BPt₂ (space group #194), (101̄0) surface plane | r2SCAN+rVV10 | surface energy: 1.6 J/m2
Si: silicon with 1 As, 1 F and 2 H added, and 2 Si removed, structure 94bae4 | Our DFT code (PBEsol) | energy referenced to the starting point: -1.46 eV
La₅Tl₃ (space group #193), (0001) surface plane | GGA-PBE | surface energy: 0.7 J/m2
Li₂PtSi₃ (space group #63) | r²SCAN | volume: 15 A^3/atom
CuCr2O7 (space group C2) | r2SCAN+U | E_f: -1.4 eV/atom
Cu3PSe2S2 (space group Pmn21) | the study of doping limits (r2SCAN+rVV10, against HSE06's band edges) | Fermi-level limit for hole doping, measured upward from the top of the valence band: -1.15 eV | n-type pinning energy below the CBM: 1.07 eV
BaO₁₀Si₃Y₂ (space group #11) | DD-r2SCANH with spin-orbit coupling | calculated band gap: 8.4 eV
BrSeW (space group #216), (100) surface plane | HSE06, with the vacuum from r2SCAN | ionization potential from the HSE06 hybrid functional: 5.28 eV | HSE06 electron affinity: 3.48 eV
Na₂P₂Zr (space group #164) | r²SCAN | calculated band gap: 0.3 eV
BaO₇Si₂Zn₂ (space group #63) | a hybrid's calculation of manganese's light (HSE06 ΔSCF on r2SCAN+U's structure, scaled to measurement) | photon energy of Mn(II) emission: 1.90 eV
Al₉Ca₂Ni₄Si₅ (space group #164), (0001) surface plane, alternate slab termination, spin-restricted | r²SCAN | surface energy: 1.3 J/m2
AlInS₃ (space group #36) | HSE | net magnetic moment μ: 0.0 μB per atom
GeO₂ (space group #62) | r²SCAN | D_calc: 5.75 g cm⁻³ | energy above the lowest-energy combination of other phases: 65 meV per atom | cohesive energy: 4.94 eV/atom [measured: GeO2 (phase not stated): density = 4.228 g/cm³ (298 K), cohesive energy = 5.01 eV per atom (heats of formation)]
orthorhombic Mo₃O₁₂Sc₂ | NEVPT2 | Cr³⁺ ⁴T2 band energy: 1.90 eV | Cr³⁺ ⁴T1(F) band energy: 2.90 eV
BAs, doped with 10^18.78 cm⁻³ Be, grown at 900 °C with anion share 0 | HSE (25% exact exchange, 33% in cubic BN) defect energies in mass action (remark: an upper limit) | log10(compensating charge concentration [cm^-3]): 12
BaBePt (space group #64), (100) surface plane | r2SCAN+rVV10 | surface energy: 0.5 J/m2
LiMg₂Si (space group #225) | r²SCAN | D_calc: 1.96 g cm⁻³ | energy above the lowest-energy combination of other phases: 190 meV per atom | cohesive energy: 2.44 eV/atom | electronic density of states at the Fermi level N(EF): 0.46 per eV per atom
LiAsO3 (space group C2/c) | r2SCAN+rVV10 | E_f: -1.7 eV/atom
Al3IrO6 (space group R3), (0001) surface, another cut | r²SCAN (remark: may be polar) | surface energy: 1.8 J/m2
LiPPt₃ (space group #189) | r²SCAN | D_calc: 13.32 g cm⁻³ | energy above the lowest-energy combination of other phases: 36 meV per atom | cohesive energy: 4.98 eV/atom | electronic density of states at the Fermi level N(EF): 0.31 per eV per atom
O₁₂Sc₆Te (space group #148) | r²SCAN | E_f: -3.3 eV/atom
20 nm of silicon doped with phosphorus to 1×10²¹ cm⁻³ over a background boron concentration of 1×10¹⁸ cm⁻³ following a 0.0015 s anneal at 1190 °C | VASP (LDA) | junction shift due to drive-in: 4.15 nm | resistance per square: 231 Ω/sq | junction slope: 0.564 nm/decade | surface active concentration C_act: 38.0 10¹⁹ cm⁻³
CuGa₂O₄Tl (space group #5) | HSE06+D3 | calculated minimum direct band gap: 3.00 eV | D_calc: 6.94 g cm⁻³
Al3BO6 (space group P21) | LDA | E_f: -3.2 eV/atom
GeS₂Sn (space group #26), (010) surface plane | band alignment in G0W0 (on r2SCAN's bands) | E_vac − E_VBM at the G0W0 level: 5.21 eV | G0W0 electron affinity: 3.72 eV
RbAcMo2O8 (space group I4/m) | r²SCAN | self-trapping energy EST for electrons: 0.87 eV | electron polaron level below the CBM: 1.98 eV | depth of the small electron polaron state localised on molybdenum: 1.98 eV
PPdRa (space group #187) | r²SCAN | D_calc: 7.80 g cm⁻³ | energy above the lowest-energy combination of other phases: 63 meV per atom | cohesive energy: 3.92 eV/atom | electronic density of states at the Fermi level N(EF): 0.42 per eV per atom
Au₃Pd on Os/Ir(111) at 90 °C and +0.8% strain | RPBE harmonic vibrations | ν(M–CO) of atop CO: 381 1/cm
half-Heusler YNiBi (space group F-43m) | r2SCAN+rVV10 | D_calc: 8.95 g cm⁻³ | energy above the lowest-energy combination of other phases: -6 meV per atom | cohesive energy: 4.70 eV/atom
Y2GaH2 (space group P-3m1) | r²SCAN | E_f: -0.6 eV/atom
orthorhombic perovskite CaCsI₃ | r2SCAN+rVV10 | net magnetic moment μ: 0.0 μB per atom
Li₆O₁₁Sr₃Ta₂ (space group #51) | r²SCAN | net magnetic moment μ: 0.0 μB per atom